When Fe on the Mo site (site 3 of 4) in ordered MoS0.5Se1.5 (space group Pmm2) (1 out of 8) is calculated with rVV10, the M_tot per cell is 2 μB and the largest atomic spin magnetic moment is 1.938 μB.

We ran r2SCAN meta-GGA on La3CaSe4 (space group Cmmm) and found that its lattice constant a is 8.618 Å, its lattice parameter b is 12.13 Å and its lattice constant c is 4.272 Å.

We ran DFT-LDA on Ru2O5 (space group C2/m) and found that its D(E) averaged from about 0.2 eV below to about 0.2 eV above E_F is 0.388 states/eV per atom.

When As on the Al site in aluminum nitride (space group Fm-3m) (1 out of 27) is calculated with OFR2, the substitutional energy is 6.54 eV.

When Co on a lattice site in hcp aluminum (1 out of 36) is calculated with MGGAC (remark: doubtful), the D(E) averaged from about 0.4 eV below to about 0.4 eV above E_F is 0.361 states/eV per atom.

We ran r²SCAN+rVV10 on Bi on the S site in stannite-type copper zinc tin sulfide (1 out of 16) and found that its substitutional energy is 2.52 eV.

When InGa2Al2N5 (space group Imm2) is calculated with HSE06 hybrid DFT, the lattice constant a is 3.203 Å, the lattice parameter b is 16.07 Å and the lattice constant c is 4.536 Å.

When a (010) slab of Ga2InAsSb2 (space group Imm2) (12.9 Å thin film) is calculated with r²SCAN+D4, the ionisation energy is 4.85 eV.

When Sb substituting for Bi (site 1 of 2) in Ni2InBi (space group P-6m2) (1 in 9) is calculated with r²SCAN+SOC (remark: doubtful: it includes the strain energy of another functional's geometry), the substitutional energy is -0.84 eV.

When In3PtZr4 (space group P4/mmm) is calculated with SevenNet-l3i5 (machine-learned potential), the mean atomic volume is 21.4 Å³ per atom.

We ran GGA-PBEsol on Ni2TaMg (space group P4/mmm) and found that its θ_D from elastic constants is 329.5 K.

When a neutral O vacancy (site 2 of 2) in BaBiO3 (space group R3) (30-atom cell) is calculated with HSE12s, the calculated widest DOS gap near the Fermi level E_F is 2.575 eV and the calculated highest occupied to lowest unoccupied eigenvalue gap is 2.575 eV.

When Y3LaBa3O9 (space group R3) is calculated with r2SCAN meta-GGA (remark: doubtful), the harmonic average of the effective mass of holes over crystal directions is 1.681 m0.

When GaRuV (space group I4mm) is calculated with GGA-PBEsol (remark: without LO-TO splitting), the maximum zone-center phonon frequency (no LO-TO splitting) is 333 cm-1.

When In2CdGeN4 (space group I-42m) is calculated with HSEsol, the calculated VBM–CBM gap is 1.27 eV.

We ran HSE06 hybrid DFT on a neutral Se-site vacancy (site 1 of 4) in Cr5NaSe8 (space group C2/m) (vs. pure elements, 28 atoms/cell) (remark: doubtful: it includes the strain energy of another functional's geometry) and found that its energy of formation is 2.24 eV.

When a (010) slab of GaTlO2 (space group Ima2) (8.0 Å thin film) is calculated with HISS, the calculated VBM–CBM gap is 3.10 eV.

We ran GGA-PBEsol on Cr substituting for Mn in a sheet of VMn3Te8 (1 in 9) and found that its substitutional energy is 0.08 eV.

We ran r2SCAN meta-GGA on a thin (110)-oriented layer of Sc5GeS4 (~12 Å thick ({210} of the parent cubic lattice)) and found that its D(E) averaged from about 0.2 eV below to about 0.2 eV above E_F is 0.467 states/eV per atom.

We ran GGA-PBEsol on Fe substituting for Pt (site 1 of 3) in Co4Pt5Zn (space group P4/mmm) (20% Fe) and found that its lattice constant a is 2.728 Å, its lattice constant c is 17.14 Å, its average of the 12 shortest interatomic distances from the doping site is 2.500 Å and its relative variation of the volume per atom is -3.042 %.

When Li on the Pd site (next to 8 Pd and 4 Ta) in Pd7Ta (space group C2/m) (1 out of 28) is calculated with PET-MAD-S 1.6 (machine-learned potential), the substitutional energy is 0.22 eV.

When a thin (11-20)-oriented layer of PdPtLa2 (around 8 Å thick, {110} surface in the parent cubic setting, substitutional Lu on the outermost La sites) is calculated with GGA-PBEsol, the E_vac − E_F is 3.90 eV.

We ran GGA-PBEsol on As substituting for Cd in stannite Cu2CdSiTe4 (space group I-42m) (1 in 4) (remark: doubtful) and found that its M_tot per cell is 0.087 μB and its largest atomic spin magnetic moment is 0.025 μB.

We ran r²SCAN+rVV10 on Al on the Mo site in MoV2CrO6 (space group R3) (1 out of 4) (remark: not the ground state; doubtful) and found that its M_tot per cell is 19 μB and its largest atomic spin magnetic moment is 2.454 μB.

We ran r2SCAN meta-GGA on Sb on the Bi site in Bi2CuZr6 (space group P31m) (1 out of 6) and found that its substitutional energy is -0.93 eV.

We ran r2SCAN meta-GGA on Sb on the S site (site 1 of 4) in VMoNb2S8 (space group P-6m2) (3.12% Sb-doped) and found that its D(E) averaged from about 0.4 eV below to about 0.4 eV above E_F is 0.331 states/eV per atom, its spin polarization around the Fermi energy is -20.07 %, its M_tot per cell is 7.018 μB and its largest atomic spin magnetic moment is 1.000 μB.

When BiCuTe3 (space group Cmc21) is calculated with r2SCAN meta-GGA, the mean atomic volume is 32.4 Å³ per atom.

When N on the C site in a sheet of Nb2CSe2 (1 out of 9) is calculated with r2SCAN meta-GGA, the substitutional energy is -0.88 eV.

We ran r²SCAN+SOC on the (110) surface of Ta3Nb2W5 (space group P2/m) (7.1 Å film) and found that its E_vac − E_F is 4.01 eV.

When Mn substituting for Zn (site 2 of 2) in MgZn2O3 (space group P-3m1) (1 in 16) is calculated with HSE06 hybrid DFT (remark: doubtful), the calculated widest DOS gap near the Fermi level E_F is 2.001 eV. As measured, MgZn2O3 (alloy, P63mc) has a band gap of 3.99 eV (film, optical transmission).

We ran r2SCAN meta-GGA on Nb4N5 (space group I4/m) and found that its D(E) averaged from about 0.4 eV below to about 0.4 eV above E_F is 0.223 states/eV per atom.

We ran GGA-PBEsol on Cr on the Fe site in FeNbB4 (space group P6/mmm) (1 out of 4) and found that its substitutional energy is -0.23 eV.